First-principles data

According to GGA-PBEsol, Cr4NiGaC2 (space group P-6m2) (+1.5% uniaxial strain along [11-20]) has a cell volume per atom of 10 A^3/atom. Experiment gives AgAlO2 (P63/mmc) a volume of 11.09 Å³/atom (diffraction). At the SevenNet-l3i5 (machine-learned potential) level, delafossite AgAlO2 (space group R-3m) shows a cell volume per atom of 11 A^3/atom. At the r2SCAN meta-GGA level, SnNa2MgSe4 (space group I-4, no. 82) shows a cell volume per atom of 29 A^3/atom. According to r2SCAN meta-GGA, ScCr4C4 (space group I4/m) (at 2 GPa) has a cell volume per atom of 10 A^3/atom. Experiment gives unstrained SnCa2O4 (Pbam) a volume of 13.02 Å³/atom (diffraction). At the r2SCAN meta-GGA level, SnCa2O4 (space group Pbam, no. 55) (ε_biax = +1% in the (100) plane) shows a cell volume per atom of 13 A^3/atom. According to r2SCAN meta-GGA, Ag3Cu2NiIn2 (space group R3m) (at 10 GPa) has a cell volume per atom of 15 A^3/atom. According to WC, RhFeReGe (space group F-43m, no. 216) has a cell volume per atom of 14 A^3/atom. In the lab, SiSe2 (Ibam) shows a volume of 28.25 Å³/atom (diffraction). According to r2SCAN+D3(BJ), SiSe2 (space group Ibam, no. 72) (remark: doubtful: it relaxed to a cell whose proportions differ from the given one's by over 8%) has a cell volume per atom of 28 A^3/atom. At the r2SCAN meta-GGA level, Sn3Ge4SeTe6 (space group C2/m) shows a cell volume per atom of 29 A^3/atom. According to GGA-PBEsol, W4Fe (space group I4/m) has a cell volume per atom of 15 A^3/atom. According to r2SCAN meta-GGA, ZrNb5C4 (space group P3m1) has a cell volume per atom of 14 A^3/atom. According to HSE03, NbMo3 (space group Immm) has a cell volume per atom of 16 A^3/atom. At the r2SCAN meta-GGA level, CaGe2 (space group P42/mnm) shows a cell volume per atom of 33 A^3/atom. According to PET-OMat-S (machine-learned potential), CaIrNi (space group Imma) has a cell volume per atom of 17 A^3/atom. At the LDA+U level, C2ZnN2Se2 (space group C2/m, no. 12) (at a pressure of 0.5 GPa) shows a cell volume per atom of 17 A^3/atom. Measurements on BaZnO2 (P3121) find a volume of 16.84 Å³/atom (diffraction). According to PBEsol+D3(BJ), BaZnO2 (space group P4/nmm) has a cell volume per atom of 15 A^3/atom. At the r2SCAN+D4 level, CH3F2NOS (space group P-1) (at 1 GPa) shows a cell volume per atom of 10 A^3/atom. At the PET-OMAD-S (machine-learned potential) level, Mo2HfSi2C5 (space group P3m1, no. 156) shows a cell volume per atom of 12 A^3/atom. At the GGA-PBEsol level, SnPb4Se2Te3 (space group Imm2, no. 44) (ε_biax = +4.5% in the (010) plane) shows a cell volume per atom of 34 A^3/atom. Measurements on TiCrP (P-62m) find a volume of 12.96 Å³/atom (diffraction). At the MS-B86bl level, TiCrP (space group P-62m) shows a cell volume per atom of 13 A^3/atom. At the HSE06 hybrid DFT level, MgGe2O5 (space group Cmcm, no. 63) shows a cell volume per atom of 11 A^3/atom. According to r2SCAN meta-GGA, CdCoF5 (space group Immm) (spins alternating (110) planes) has a cell volume per atom of 14 A^3/atom. At the GGA-PBEsol level, Sn2NiPd4In (space group Amm2, no. 38) shows a cell volume per atom of 16 A^3/atom. According to r2SCAN+rVV10, Mo3Se2Te4 (space group P-6m2) has a cell volume per atom of 25 A^3/atom. Measurements on VAuS2 (P63/mmc) at ambient pressure find a volume of 16.49 Å³/atom (diffraction). At the r2SCAN meta-GGA level, VAuS2 (space group R-3m, no. 166) (at a pressure of 10 GPa) shows a cell volume per atom of 16 A^3/atom. Measurements on Nb2CoO6 (Pbcn) find a volume of 11.32 Å³/atom (diffraction). At the r2SCAN+rVV10 level, Nb2CoO6 (space group P4_2/mnm, no. 136) shows a cell volume per atom of 11 A^3/atom. At the r2SCAN meta-GGA level, InPd4BiSb2 (space group Cc) shows a cell volume per atom of 21 A^3/atom. According to GGA-PBEsol, KCN (space group Cc, no. 9) (at a pressure of 2 GPa) has a cell volume per atom of 20 A^3/atom. According to GGA-PBEsol, Ti2TaNbO8 (space group Pnc2) (at 12 GPa) (remark: doubtful) has a cell volume per atom of 10 A^3/atom. At the PET-OMat-S (machine-learned potential) level, D8m W5Si3 (at a pressure of 3 GPa) shows a cell volume per atom of 14 A^3/atom. According to r2SCAN+D3(BJ)-ATM, C4H9NO2Te (space group P-1, no. 2) has a cell volume per atom of 10 A^3/atom. At the PET-OMat-S (machine-learned potential) level, Ag2CuAl (space group P4/mmm) shows a cell volume per atom of 16 A^3/atom.